Calculated properties

InNbO4 (P2/c), biaxial ε∥ = -1%, (001) plane; hybrid DFT (HSE06); lattice constant a 4.799 Å; cell parameter along the b axis 5.732 Å; unit-cell edge length c 5.190 Å; ρ_calc 6.323 g/cm³; average nearest-neighbour interatomic distance 1.943 Å; smallest first-neighbour distance of oxygen 1.868 Å; vs lab value: InNbO4 (P2/c): a = 4.836, b = 5.771, c = 5.144 Å (powder X-ray diffraction, on the paper's own axes)